## vacancy-ordered double perovskite Cs2SnCl6 (Fm-3m), +2% biaxial strain in the (001) plane
PBE+D3(BJ) results
computed electronic band gap: 2.64 eV
experimental value: unstrained Cs2SnCl6 (Fm-3m): optical gap 4.89 eV (powder, diffuse reflectance)

## orthorhombic HfGeO$_4$ (hafnium germanate) (Cmmm, No. 65), (001) biaxial strain, ε = +1%
HSE06@PBE results
computed electronic band gap: 3.52 eV

## tetragonal SnPbSi$_2$Ge$_4$ (I$\bar{4}$, No. 82)
hybrid DFT (HSE06) results
computed electronic band gap: 0.48 eV

## tetragonal ordered Zr$_{0.5}$Ti$_{0.5}$S$_2$ (P$\bar{4}$m2, No. 115)
DFT (LDA) results
remark: doubtful: the gap is so narrow that the bands may be crossed or inverted
computed electronic band gap: 0.11 eV

## cubic CoNi$_3$Si$_8$ (Pm$\bar{3}$m, No. 221), (110) biaxial strain, ε = +1.6%
DFT (PBEsol) results
computed electronic band gap: 0.00 eV

## hexagonal YAg$_2$Al$_3$ (P6/mmm, No. 191)
DFT (LDA) results
computed electronic band gap: 0.00 eV

## trigonal Ga$_4$TeSe$_2$S (P3m1, No. 156)
GW (G0W0@PBE) results
computed electronic band gap: 1.11 eV

## KAlZr2O6 (Amm2), started as Amm2
TPSS results
computed electronic band gap: 3.62 eV